Rb2(O2)(OH) (Fmmm) | r²SCAN | volume 17.2 Å3/atom
K2ReF8 (Pnma) | r²SCAN | volume 14.2 Å3/atom; vs lab value: volume 14.98 Å³/atom (diffraction)
C11H10ClNO2S (P-1) | r2SCAN+rVV10 | volume 10.7 Å3/atom
BaMoON2 (C2221) | r²SCAN | volume 14.4 Å3/atom
Gd2TcGa6 (Fm-3m) | r²SCAN | volume 18.9 Å3/atom
La2YSc (C2/m) | r²SCAN | volume 32.3 Å3/atom
KSrTbBr6 (P-31c) | r2SCAN+rVV10 | volume 37.0 Å3/atom
SrLa3Fe (Pm-3m) | r²SCAN | volume 36.7 Å3/atom